Computed values

## hexagonal titanium niobium boride TiNbB4 (space group P6/mmm, no. 191), Cl_B defect, substituted fraction x = 1/16
PBEsol results
density of states within about 0.4 eV of the Fermi energy: 0.316 states/eV per atom

## rhombohedral molybdenum disulphide, nanosheet, thickness 1 layer
r²SCAN results
conduction band minimum below the vacuum level: 4.2 eV
measured: MoS2 (P63/mmc): electron affinity 4 eV

## CoNiRu (space group Imm2)
PBEsol results
volume per atom: 11 Å3/atom

## vanadium dioxide (VO2), (100)-oriented film, approximately 9 Å thick
PBE results
WF: 5.8 eV

## AlCo (space group P-6m2), (11-20) surface, 4.1 Å film
PBE results
density of states within about 0.2 eV of the Fermi energy: 1.296 states/eV per atom
spin polarization near EF: -51.32 %
largest local magnetic moment (spin contribution): 1.190 μB

## Ca2ZnGe3H2 (space group Pm), Rb substituting for Ca (site 1 of 2), 1 in 8
PBE results
density of states within about 0.4 eV of the Fermi energy: 0.115 states/eV per atom

## PtFe (space group R-3m)
PBE results
net spin moment: 1.6 μB/atom
measured: PtFe (P4/mmm): net moment 1.7 μB/atom

## Ge2SiN4 (space group Cc), neutral Si-on-Ge antisite (site 2 of 2), 28-atom cell, from the pure elements
PBEsol results
E_form: -2.5 eV

## Ga2NAs (space group P3m1), (11-20) surface, 3.6 Å film
PET-OMAD-S (machine-learned potential) results
specific surface energy: 0.2 J m⁻²

## monoclinic CoPAs2Cl2 (space group C2, no. 5), nanosheet, 2L
LDA results
largest local magnetic moment (spin contribution): 1.442 μB

## NaZnP (space group P4/nmm)
PBEsol results
lattice parameter a: 4.006 Å
unit-cell parameter c: 6.850 Å
crystallographic density Dx: 3.606 g/cm³
mean distance to the closest neighbouring atom: 2.637 Å
minimum atomic pair distance r_min: 2.473 Å
measured: a = 4.066 Å

## SnSi2 (space group Imm2), (010) surface, 18.6 Å film, hydrogen-capped
HSE06@PBE results
calculated Eg^dir: 1.066 eV